We ran HSE06 on PbCsBr₃ in R3̄c and found that its calculated band gap is 2.63 eV.
We ran HSE12 on ZnCu₂GeS₂Se₂ in C2 and found that its calculated band gap is 1.69 eV. In the lab, ZnCu2GeS2Se2 (alloy, I-4) shows a band gap of 1.69 eV (film, external quantum efficiency edge).